First-principles data

PET-OMAD-S (machine-learned potential) run on Sr2SnAs2 (Immm) finished: volume per atom = 26.8 Å^3/atom
r²SCAN run on K2Au2TiTe4 (C222) finished: volume per atom = 31.3 Å^3/atom
MACE-MPA-0 (machine-learned potential) run on Hf5Mn4Cu (P4/mmm), +2.4% [110] uniaxial strain finished: volume per atom = 16.3 Å^3/atom
HSE06 run on ilmenite-type zinc metastannate, -2% [0001] uniaxial strain finished: volume per atom = 11.3 Å^3/atom
MEAM (force field) run on TiPd2 (I4/mmm) finished: volume per atom = 15.1 Å^3/atom
EAM (force field) run on NiAgCu2 (P2/m), (100) in-plane biaxial strain of +1% finished: volume per atom = 13.5 Å^3/atom
HSE06+D3 run on AgH4WNTe4 (I-4) finished: volume per atom = 21.7 Å^3/atom
PET-MAD-S 1.6 (machine-learned potential) run on PdInSn (P4mm), at a pressure of 4 GPa (remark: doubtful: it relaxed to a cell whose proportions differ from the given one's by over 8%) finished: volume per atom = 19.9 Å^3/atom
MACE-MPA-0 (machine-learned potential) run on NiAs-type scandium monotelluride finished: volume per atom = 25.6 Å^3/atom
SevenNet-0+D3(BJ) (machine-learned potential) run on C6H4BClF3AsO2 (C2/c) finished: volume per atom = 12.8 Å^3/atom
PBEsol run on MnGe (manganese monogermanide) (P213), -1.5% [001] uniaxial strain finished: volume per atom = 12.7 Å^3/atom
MACE-MPA-0 (machine-learned potential) run on MoNi7 (Fm-3m), -1.5% biaxial strain in the (001) plane finished: volume per atom = 11.3 Å^3/atom
PET-OMat-S (machine-learned potential) run on TaMnAl2 (P4/mmm) finished: volume per atom = 15.0 Å^3/atom
PET-OMat-S (machine-learned potential) run on La2Ru2CPb2 (C2/m), at a pressure of 1 GPa finished: volume per atom = 22.9 Å^3/atom
PBEsol run on GeC2P4 (Pn-3m) finished: volume per atom = 64.3 Å^3/atom
PET-OMat-S (machine-learned potential) run on NiSi2 (nickel disilicide) (C2/m) finished: volume per atom = 13.2 Å^3/atom; vs observed: NiSi2 (Fm-3m): volume 13.17 Å³/atom (diffraction)
PBEsol run on Zr4Pt7Ge6 (Im-3m), at 2.5 GPa finished: volume per atom = 16.4 Å^3/atom
LDA run on Al3PtAu2 (P4/mmm) finished: volume per atom = 15.0 Å^3/atom
PET-OMAD-S (machine-learned potential) run on In2Ga3As4Sb (I-4m2), +2% uniaxial strain along [100] finished: volume per atom = 26.2 Å^3/atom
GFN1-xTB (tight binding) run on Nb6Mo (C2/m) finished: volume per atom = 18.5 Å^3/atom
GFN1-xTB (tight binding) run on AlB3As4 (R3m) finished: volume per atom = 15.0 Å^3/atom
HSE06 run on Cs2FeBrF6 (I4/mmm), +1.2% [110] uniaxial strain finished: volume per atom = 20.8 Å^3/atom
SevenNet-l3i5 (machine-learned potential) run on Cs2LiFeCl6 (Fm-3m) (remark: not the ground state) finished: volume per atom = 27.2 Å^3/atom
vdW-DF3-opt1 run on Hf3Ni4Ge4 (Immm) finished: volume per atom = 14.5 Å^3/atom